Co1 Ir3 Si4 (space group Pm, monoclinic) was studied in LDA, where its V/N equals 13.2 Å³/atom. orthorhombic ZnAs(0 0 1) surface (film thickness 3.8 Å) was studied in PBE+D3, where its calculated band gap E_g equals 1.06 eV. When bulk ZnAs (Pbca) is measured, the band gap is 0.9 eV (diffuse reflectance). Within PBE, Mg2SiO4 (space group Fd-3m) is found to have a cell parameter a of 8.142 Å. In the lab, Mg2SiO4 (Fd-3m) shows a = 8.065 Å (γ, spinel type (ringwoodite), single crystal). The neutral nitrogen interstitial in hcp Al (36-atom host supercell, chemical potentials taken from the elemental phases) was studied in PBE (remark: doubtful: it includes the strain energy of another functional's geometry), where its ΔE_f equals -1.06 eV. Within PET-OMat-S (machine-learned potential), C2 Sc1 V1(11-20) surface (space group R-3m, rhombohedral) (film thickness 4.6 Å) is found to have a surface energy σ of 2.63 J/m². 4H-Ge(0001) surface (H-terminated 13.4 Å slab) was studied in revPBE (remark: doubtful: it includes the strain energy of another functional's geometry), where its surface energy γ relative to the bulk crystal and gas-phase H2 equals 0.259 J/m². zinc blende GaP(1 1 0) surface (film thickness 3.9 Å) was studied in PBE, where its surface energy σ equals 0.57 J/m². When it is measured, the surface energy is 1.9 J/m² (zinc-blende, (110) face). Ga2 Ge2 Sc1 Zr1(0 1 0) surface (space group Amm2, orthorhombic) (film thickness 5.8 Å) was studied in LDA, where its work function Φ equals 3.81 eV.